DFT results

At the vdW-DF-cx level, TaVN2 (P-6m2) shows a mean atomic volume of 9.7 Å3/atom.
According to DFT (r2SCAN), HfZrTiN3 (Imm2) has a mean atomic volume of 11.1 Å3/atom.
At the EAM (force field) level, Ti2TaW3 (P3m1) (ε_biax = -0.8% in the (0001) plane) shows a mean atomic volume of 16.7 Å3/atom.
At the MACE-MPA-0 (machine-learned potential) level, Ni4In3Al3 (P2/m) (+1.2% uniaxial strain along [100]) shows a mean atomic volume of 16.1 Å3/atom.
According to PBE+D3(BJ), LiSe2NbO7 (Cmcm) has a mean atomic volume of 13.4 Å3/atom.
At the DFT-PBE level, Fe6Cd2CN (P4/mmm) shows a mean atomic volume of 11.9 Å3/atom.
According to MACE-MPA-0 (machine-learned potential), Hf2CoPt3Si4 (P-4m2) (ε_biax = +1.5% in the (001) plane) has a mean atomic volume of 15.4 Å3/atom.
According to DFT-PBEsol, SrTi2SnO6 (P4/mmm) has a mean atomic volume of 11.8 Å3/atom.
As measured, unstrained BeO (P63mc) has a volume of 6.90 Å³/atom (diffraction). At the DFT-PBE level, zinc-blende BeO (ε_biax = -0.8% in the (111) plane) shows a mean atomic volume of 6.9 Å3/atom.
According to DFT-PBE, Hg2SSe (P-4m2) (uniaxially strained by +0.5% along [001]) has a mean atomic volume of 29.4 Å3/atom.
At the SevenNet-0 (machine-learned potential) level, Ga4AlSbAs4 (R3m) shows a mean atomic volume of 24.8 Å3/atom.
At the DFT-PBEsol level, Cr2CN (R-3m) (no spin) shows a mean atomic volume of 8.1 Å3/atom.
At the DFT-PBE level, TaSbO5 (I4mm) shows a mean atomic volume of 19.0 Å3/atom.
According to DFT-PBE, In4As3P (P-43m) (ε_biax = +0.8% in the (001) plane) has a mean atomic volume of 29.0 Å3/atom.
At the DFT-PBE level, Ga3P2As (Imm2) shows a mean atomic volume of 21.9 Å3/atom.
At the GFN1-xTB (tight binding) level, NbMo3S6Se2 (P3m1) shows a mean atomic volume of 17.8 Å3/atom.
According to DFT-PBEsol, Ca3BaO (Pm-3m) has a mean atomic volume of 29.2 Å3/atom.
As measured, unstrained YBa2Cu3O7 (Pmmm) has a volume of 13.33 Å³/atom (diffraction). At the DFT (r2SCAN) level, YBa2Cu3O7 (Pmmm) (+3% uniaxial strain along [100]) shows a mean atomic volume of 13.4 Å3/atom.
According to MEAM (force field), MnFe2 (Cmme) (ε_biax = +1.6% in the (100) plane) has a mean atomic volume of 12.1 Å3/atom.
According to PET-OMat-S (machine-learned potential), TaNbC2 (P4/mmm) has a mean atomic volume of 11.3 Å3/atom.
According to DFT (r2SCAN), HfTaV4N6 (P3m1) has a mean atomic volume of 9.5 Å3/atom.
According to DFT-PBE, La2CoSnO6 (Fm-3m) (at 5 GPa) has a mean atomic volume of 12.3 Å3/atom.
At the DFT-PBEsol level, LaGeNO2 (I2_12_12_1) shows a mean atomic volume of 11.5 Å3/atom.
According to vdW-DF2, HfS2 (Pa-3) has a mean atomic volume of 22.0 Å3/atom.
At the DFT-PBEsol level, GeSc2Te4 (I-4m2) (ε_biax = +1.6% in the (001) plane) shows a mean atomic volume of 28.8 Å3/atom.
According to DFT (r2SCAN), AuAg7InSn (Pm) (uniaxially strained by -0.8% along [001]) has a mean atomic volume of 18.9 Å3/atom.
At the DFT-PBEsol level, Au3Cu3Sn5Bi (P3m1) (ε_biax = +1.6% in the (0001) plane) shows a mean atomic volume of 21.3 Å3/atom.
At the DFT-PBE level, Ru7Ni3 (Amm2) (ε_biax = +0.8% in the (100) plane) shows a mean atomic volume of 13.1 Å3/atom.
At the DFT-PBE level, HfSiC2 (P6_3mc) (P3m1 chemical order, 50% hetero-pairs) shows a mean atomic volume of 13.3 Å3/atom.
At the MACE-MPA-0 (machine-learned potential) level, SnMoO5 (Amm2) shows a mean atomic volume of 14.4 Å3/atom.
According to rVV10, In8WSSe6 (P3m1) has a mean atomic volume of 29.4 Å3/atom.
According to PET-OMat-S (machine-learned potential), TaNbSi2C4 (P3m1) (P3m1 chemical order, 30% hetero-pairs) has a mean atomic volume of 12.4 Å3/atom.